Ta3In (Pm-3n) / r2SCAN / volume 19 Å³ per atom
nickel iron vanadium oxide (NiFeV4O12) (C2) / r2SCAN+U / volume 13 Å³ per atom
intermetallic CoPd7 (I4/mmm) / r2SCAN / volume 15 Å³ per atom
intermetallic CaAl12 (I4/mmm) / r2SCAN / volume 18 Å³ per atom
bismuth telluride (Bi3Te4) (P-3m1) / optB86b-vdW / volume 35 Å³ per atom
Zr7Pt3 (P63mc) / r2SCAN / volume 22 Å³ per atom
copper molybdenum oxide (Cu2MoO5) (C2/m) / HSE06 / volume 14 Å³ per atom
magnesium mercury telluride (Mg2HgTe3) (Cmc21) / r2SCAN+rVV10 / volume 34 Å³ per atom
intermetallic Ca6Mg2Cd (P-62m) / r2SCAN+rVV10 / volume 35 Å³ per atom
hafnium titanium niobium carbide (HfTiNbC3) (Imm2) / r2SCAN / volume 11 Å³ per atom
HgGe2O5 (P-1) / r2SCAN / volume 12 Å³ per atom
Y2Co2O7 (Fd-3m) / r2SCAN / volume 11 Å³ per atom
NaNbO3 (Pmc21) / r2SCAN+rVV10 / volume 12 Å³ per atom [measured: volume 12.28 Å³/atom (diffraction)]
Li9Sc26Ru18 (P4mm) / MS2 / volume 19 Å³ per atom
Tl2SiSe3 (P-1) / r2SCAN+rVV10 / volume 29 Å³ per atom
zirconium platinum carbide (Zr4Pt2C) (Fd-3m) / r2SCAN / volume 18 Å³ per atom